Calculated properties

Stillinger-Weber (force field) gives CdZn2SeTe2 in P3m1 a B<sub>0</sub> of 55 GPa. MACE-MPA-0 (machine-learned potential) predicts that TaNb<sub>4</sub>As<sub>5</sub> in C2/m has a B<sub>0</sub> of 134 GPa. MACE-MPA-0 (machine-learned potential) predicts that Ta<sub>3</sub>Te<sub>4</sub> in P6<sub>3</sub>/m has a B<sub>0</sub> of 58 GPa. PET-OMat-S (machine-learned potential) predicts that Zr<sub>3</sub>Co<sub>3</sub>Ge<sub>2</sub>Si in P-62m has a B<sub>0</sub> of 157 GPa. Measurements on ZrO2 (cubic, Fm-3m) find a bulk modulus of 239 GPa (film, nanostructure, nanocrystalline, 5-10 nm grains, stabilizer-free, derived from indentation, nanoindentation). optB88-vdW gives cubic zirconia a B<sub>0</sub> of 245 GPa. rigid-ion Morse (force field) predicts that CaMgFe4O8 in R3m has a B<sub>0</sub> of 174 GPa. PET-OMat-S (machine-learned potential) predicts that Ca<sub>2</sub>MnCoO<sub>6</sub> in P4/mmm has a B<sub>0</sub> of 119 GPa. Experiment gives Ge (Fd-3m) a bulk modulus of 77.2 GPa (diamond, 298 K). vdW-DF-cx predicts that diamond-cubic Ge in Fd-3m has a B<sub>0</sub> of 64 GPa. MACE-MPA-0+D3(BJ) (machine-learned potential) gives SnSiO<sub>4</sub> in C2 a B<sub>0</sub> of 27 GPa. When Cu3Au (Pm-3m) is measured, the bulk modulus is 152 GPa. PET-OMat-S (machine-learned potential) predicts that L12 Cu<sub>3</sub>Au has a B<sub>0</sub> of 141 GPa. PET-MAD-S 1.6 (machine-learned potential) predicts that Na<sub>2</sub>AgBi<sub>3</sub>S<sub>6</sub> in C2/m (remark: doubtful: the cell is unstable against strain in DFT) has a B<sub>0</sub> of 48 GPa. GGA-PBE predicts that dizirconium silicide (Zr<sub>2</sub>Si) in R-3m has a B<sub>0</sub> of 95 GPa.